1. hexagonal perovskite Ta4Ba5O15, point defect C_{O}, site 3e at 0.5 0 0, in the growth that favours it most: r2SCAN with HSE06 band edges (remark: further charges may be stable) formation energy at the VBM for charge state +4 -4.85 eV, formation energy at the VBM for charge state +3 -2.35 eV, formation energy at the VBM for charge state +2 -0.56 eV, formation energy at the VBM for charge state +1 1.74 eV
2. Cr2RuRh9 intermetallic (P4/mmm): r2SCAN with spin–orbit coupling orbital magnetic moment of chromium with spins along c 0.007 Bohr magnetons, Cr orbital magnetic moment (spin quantization axis along a) 0.006 Bohr magnetons
3. hcp Tm (P63/mmc): HSE06+D3 volume 29.3 Å^3/atom; vs expt.: volume = 30.10 Å³/atom (diffraction)
4. europium silver silicide Eu2AgSi3 (Fddd): r2SCAN+U ΘCW -3.3 K
5. bismuth nickel fluoride BiNiF6 (P312): r2SCAN spin-wave stiffness coefficient 736 meV Å², exchange stiffness constant 3.2 pJ/m
6. trigonal GeO2(10-10)/YScO3(110) interface: r2SCAN+rVV10 with HSE06 band edges valence band discontinuity ΔEv (positive if higher in GeO2) -0.85 eV, conduction band discontinuity ΔEc (positive if higher in GeO2) -1.71 eV
7. Y2Au6In intermetallic (P-3m1): r2SCAN zz component of the Au electric-field-gradient tensor in its principal axis system 6.71 ×10²¹ V/m², EFG asymmetry (Au) 0.94, absolute value of the nuclear quadrupole coupling constant of gold 88.7 MHz, highest pure quadrupole resonance frequency of gold 50.4 MHz
8. lanthanum iridium antimonide LaIrSb (I41md), 193Ir nuclear gamma resonance (NGR) spectrum: r2SCAN+rVV10 δ(Ir) relative to metallic Ir 0.19 mm/s, quadrupole splitting ΔEQ of Ir 5.60 mm/s, zz component of the Ir electric-field-gradient tensor in its principal axis system 35.6 ×10²¹ V/m², EFG asymmetry (Ir) 0.35